DFT results

Formula & Space group & Case & lab value & Method & Remark & Result \\
\hline
Fe2AlB2 MAB phase & - & Zn dopant on an Al site, 20% Zn & - & PBEsol+DMFT & - & largest persistent d-electron local moment in the paramagnet 0.691 μB; largest unscreened (instantaneous) d-shell local moment 1.774 μB \\
ScAsS & P4/nmm & (100) surface plane, 5.5 Å film & - & SCAN+rVV10 & doubtful: it includes the strain energy of another functional's geometry & surface energy γ 1.41 J/m² \\
intermetallic ScV4Ru5 & P4/mmm & - & - & DFT-PBEsol & - & density of states N(E) averaged over approximately E_F ± 0.2 eV 1.167 states/eV per atom \\
intermetallic Sc4MoAl3 & I4/mmm & - & - & TM & doubtful: the average over energy may be far from the value at the Fermi level itself, and can even change the other way & density of states N(E) averaged over approximately E_F ± 0.4 eV 0.679 states/eV per atom \\
magnesium mercury sulfide MgHg2S3 & Cmc21 & (100) surface plane, 6.1 Å film & - & HSE12 & - & calculated minimum direct band gap 3.396 eV \\
barium uranium cobalt oxide Ba2UCoO6 & Fm-3m & In dopant on a Co site, 1 in 4 & - & optB86b-vdW+U+SOC & - & total spin moment m_s of the cell 7.873 μB; highest spin moment of any atom 2.197 μB; largest absolute orbital contribution to an atom's magnetic moment 0.335 μB \\
intermetallic Au3Ag2 & P4/m & (110) surface plane, 18.0 Å film & - & DFT-r2SCAN & - & mean nearest-neighbor separation 2.845 angstrom; geometric slab thickness excluding atomic radii 17.20 angstrom; minimum interatomic distance 2.768 angstrom \\
TiO2-II & Pbcn & Rh substituting for Ti, 1 in 8 & - & DFT-r2SCAN & - & total spin moment m_s of the cell 1 μB; highest spin moment of any atom 0.537 μB \\
ordered In0.5Ga0.5N & Cm & C dopant on a N site (site 8 of 8), 1 in 16 & - & DFT-r2SCAN & - & substitution energy E_sub 3.23 eV \\
rutile VO2 & P42/mnm & - & a = 4.54 Å (rutile, X-ray diffraction), density 4.65 g/cm³ (tetragonal, theoretical density) & DFT-r2SCAN & - & a 4.545 angstrom; unit-cell edge length c 2.836 angstrom; mass density 4.702 g/cc; mean nearest-neighbor separation 1.913 angstrom; minimum interatomic distance 1.913 angstrom \\
intermetallic Sr2Mg6Sn3 & P31m & neutral Sn on the Mg site (10-fold site), 33-atom cell & - & r2SCAN+rVV10 & - & density of states N(E) averaged over approximately E_F ± 0.4 eV 0.271 states/eV per atom \\
LiMnPO4 & Cmcm & Al dopant on a Mn site, 1 in 4 & - & DFT-PBEsol & not the ground state & total spin moment m_s of the cell 14 μB; highest spin moment of any atom 4.058 μB \\
Zr2N2Te & P63/mmc & (11-20) surface plane, 7.3 Å film & - & r2SCAN+SOC & - & valence band maximum below the vacuum level 5.28 eV \\
intermetallic Co4PtNi4 & I4/mmm & (110) surface plane, 5.3 Å film & - & DFT-r2SCAN & - & calculated energy band gap 0.00 eV \\
DyRuAsO & P4/nmm & - & DyRuAsO (Pmmn): ordered moment 7.6 μB (for Dy, give or take 0.1, at 1.5 K, by neutron diffraction, on a polycrystal) & SOGGA & - & density of states N(E) averaged over approximately E_F ± 0.2 eV 2.046 states/eV per atom; spin polarization around the Fermi energy -87.69 %; highest spin moment of any atom 4.743 μB \\
ordered Hf0.8Zr0.2Se1.2Te0.8 & P3m1 & neutral O interstitial, 45-atom cell & - & r2SCAN+D3(BJ) & - & largest displacement of a host atom 1.948 angstrom \\
silver indium tin telluride Ag2InSnTe4 & I-42m & Na dopant on an Ag site, 1 in 8 & - & DFT-PBEsol & - & density of states N(E) averaged over approximately E_F ± 0.4 eV 0.274 states/eV per atom \\
OsTlOCl4 & - & two-dimensional structure & - & HSE12s+SOC & - & density of states N(E) averaged over approximately E_F ± 0.4 eV 0.130 states/eV per atom \\
MgAg2SiSSe3 & Cm & Cd substituting for Ag, 1 in 8 & - & DFT-r2SCAN & - & a 8.032 angstrom; b lattice parameter 8.178 angstrom; unit-cell edge length c 7.184 angstrom; average distance from the dopant site to its 4 nearest neighbors 2.641 angstrom; change in average atomic volume 1.457 % \\
Ag4SiGeS6 & Cm & - & - & GW (G0W0@HSE06) & - & strong optical absorption onset E_onset at 10 μm⁻¹ 3.127 eV; reflectance at 589 nm 19.52 %; real refractive index (589 nm) 2.583; imaginary refractive index (589 nm) 0.000; real refractive index (193 nm) 2.575; imaginary refractive index (193 nm) 1.284 \\
palladium selenide Pd3Se2 & Cmcm & - & - & DFT-r2SCAN & - & formation energy per atom -0.26 eV/atom \\
intermetallic RhNi4 & I4/m & (110) surface plane, 7.9 Å film & - & DFT-PBEsol & - & calculated energy band gap 0.00 eV \\
intermetallic Hf2Rh2In & P4/mbm & (100) surface plane, 11.3 Å film & - & DFT-HSE06 & - & workfunction 3.64 eV \\
UPO4Cl & Cmcm & (001) surface plane, 7.0 Å film & - & PBEsol+SOC & - & valence band maximum below the vacuum level 4.58 eV \\
manganese chloride MnCl4 & C2/c & neutral missing Mn atom, 30-atom cell & - & PBEsol+DMFT & - & largest persistent d-electron local moment in the paramagnet 3.143 μB; largest unscreened (instantaneous) d-shell local moment 3.365 μB \\
Bi2O2Te & I4/mmm & Sb dopant on a Bi site, 5.56% Sb & - & DFT-PBEsol & - & density of states N(E) averaged over approximately E_F ± 0.4 eV 0.073 states/eV per atom \\
SrRu2SiP & I4mm & (100) surface plane, 8.2 Å film & - & DFT-HSE06 & - & calculated energy band gap 0.00 eV \\
Hf4Ti2CN5 & P3m1 & neutral N vacancy (site 1 of 5), 48-atom cell, from the pure elements & - & DFT-PBEsol & - & formation energy 2.88 eV \\
intermetallic Ta4IrCo & P4/mcc & - & - & HISS & - & density of states N(E) averaged over approximately E_F ± 0.4 eV 0.626 states/eV per atom \\
rhodium zinc antimonide Rh4Zn3Sb & I4/mmm & - & - & PET-OMAD-S (machine-learned potential) & - & frequency of the lowest Γ-point optical mode (negative values denote imaginary frequencies) 117.9 1/cm \\
intermetallic Mo5CuAl2 & P-4m2 & neutral Al on the Mo site (next to 4 Al, 2 Cu and 8 Mo), 32-atom cell & - & N12 & - & density of states N(E) averaged over approximately E_F ± 0.4 eV 0.625 states/eV per atom \\
Ni3Ga2Al & P4/mmm & (110) surface, 4.0 Å film & - & DFT-HSE06 & - & workfunction 4.80 eV \\